Q: What does DFT (r2SCAN) give for TiGeO4 [Cmmm]?
A: The cell volume per atom is 9.9 Å3/atom.

Q: What does MACE-MPA-0 (machine-learned potential) give for Mn3Ni3SbP2 [P-6] (+1.2% (0001) biaxial strain)?
A: The cell volume per atom is 13.0 Å3/atom.

Q: What does PET-OMAD-S+D3(BJ) (machine-learned potential) give for MgCd2ZnSe4 [Amm2]?
A: The cell volume per atom is 25.3 Å3/atom.

Q: What does DFT-PBE give for sodalite-type Ca4Al6O13 (-1% (001) biaxial strain)?
A: The cell volume per atom is 15.1 Å3/atom.
In the lab, unstrained Ca4Al6O13 (I-43m) shows a volume of 15.12 Å³/atom (diffraction).